Calculated properties

formula, space group, system, theory, remark, result, experimental value
lead cadmium telluride Pb4CdTe5, "C2/m, monoclinic", "(100) face, 15.4 Å film", DFT-r2SCAN, -, surface energy γ 0.4 J/m2, -
yttrium bismuth oxide YBiO4, "P2/c, monoclinic", -, r²SCAN+D3(BJ), -, effective mass of electrons 0.39 m₀, -
indium sulfide In3S4, "I4_1/amd, tetragonal", "Ga dopant on an In site (6-fold site), 1 in 12", rev-vdW-DF2, -, density of electronic states g(E) within roughly 0.4 eV on either side of the Fermi level 0.303 states/eV per atom, -
BaNb2O6 (barium metaniobate), "Pbam, orthorhombic", "Pb dopant on a Nb site, 25% Pb", DD-RSH-CAM, "doubtful: the k-mesh, or the interpolation on it, may be too coarse", theoretical widest band gap in the vicinity of the Fermi level 1.281 eV; theoretical ε(lowest unoccupied) − ε(highest occupied) 0.000 eV, "undoped BaNb2O6 (C2221): band gap = 3.77 eV (powder, diffuse reflectance)"
barium vanadium fluoride BaVF6, "R-3m, rhombohedral", "(11-20) face, 3.7 Å film", r²SCAN+rVV10, -, electron affinity (EA) 5.2 eV, -
intermetallic TaNb2Al, "P4/mmm, tetragonal", "Mn dopant on a Ta site, 1 in 8", DFT-r2SCAN, -, density of electronic states g(E) within roughly 0.4 eV on either side of the Fermi level 0.690 states/eV per atom, -
Ba2Pt3AuGa4, P-4m2, "Al substituting for Pt (4-fold site), 1 in 12", DFT-PBEsol, doubtful, ΔE_sub 0.7 eV, -
Ca2Pd6Si, R-3m, "Sn substituting for Si, 1 in 4", DFT-HSE06, -, ΔE_sub 1.5 eV, -
intermetallic La2Sn5, "P2/m, monoclinic", -, DFT-HSE06, -, density of electronic states g(E) within roughly 0.4 eV on either side of the Fermi level 0.389 states/eV per atom, -
tantalum niobium vanadium oxide Ta2NbVO10, "P-4m2, tetragonal", -, DFT-r2SCAN, -, volume per atom 14 A^3/atom, -
rubidium lithium cadmium sulfide RbLiCdS2, "I-4m2, tetragonal", "Pd dopant on a Li site, 1 in 5", DFT-r2SCAN, -, total spin moment m_s of the cell 1 μ_B; largest atomic spin magnetic moment 0.474 μ_B, -
hexagonal chromium disilicide, -, "(0001) face, 10.5 Å film", rSCAN, -, vacuum work function 4.3 eV, CrSi2 (P6222): work function = 3.9 eV (approximate mid-value of reported values)
TaPt9Ga2, P4/mmm, "neutral N interstitial, 24-atom cell", HISS, -, density of electronic states g(E) within roughly 0.4 eV on either side of the Fermi level 0.325 states/eV per atom, -
CsBrF6 (cesium hexafluorobromate(V)), "R-3m, rhombohedral", "(11-20) face, 14.4 Å film", DFT-r2SCAN, -, theoretical bandgap 3.8 eV, -
titanium zinc indium nitride Ti4ZnInN2, "P-6m2, hexagonal", "S dopant on a N site, 1 in 8", r²SCAN+D3(BJ)-ATM, -, ΔE_sub 2.2 eV, -
LaLu3Ni4Sn2, Amm2, -, DFT-PBEsol, -, enthalpy of formation -0.6 eV atom⁻¹, -
cesium lead cadmium selenide Cs2PbCd2Se4, "C2/m, monoclinic", -, DFT-HSE06, -, enthalpy of formation -0.9 eV atom⁻¹, -
O6SbScSr2, -, "(010)-cut slab, about 11 Å thick", HISS+SOC, -, ionization energy 7.6 eV, -
intermetallic Ca2Pd2In3, "C2/m, monoclinic", "(100) face, 9.5 Å film", DFT-r2SCAN, -, vacuum work function 3.4 eV, -
intermetallic Ag6InAu, "P4/mmm, tetragonal", -, SCAN+rVV10, doubtful: it includes the strain energy of another functional's geometry, energy relative to the composition-weighted average of Ag3In and Ag3Au in their Pm-3m forms -1.891 meV atom⁻¹, -
vacancy-ordered double perovskite Br6K2Ru, -, "Se dopant on a Br site, 1 in 24", DFT-PBEsol, -, ΔE_sub 1.0 eV, -
intermetallic YAu3Ga2, "C2/m, monoclinic", "(100) face, 15.2 Å film", DFT-r2SCAN, -, vacuum work function 4.5 eV, -
rubidium thallium zinc antimonide RbTlZn2Sb2, "P-3m1, trigonal", "neutral Zn-site vacancy, 24-atom cell", DFT-r2SCAN, -, average outward relaxation of the first-neighbor shell around the defect -0.060 Å; largest host-atom relaxation distance 0.157 Å, -
TiSiO4 (titanium orthosilicate), "P-42_1m, tetragonal", "(100) face, 10.9 Å film", HSE12, -, theoretical E_g (direct) 4.169 eV, -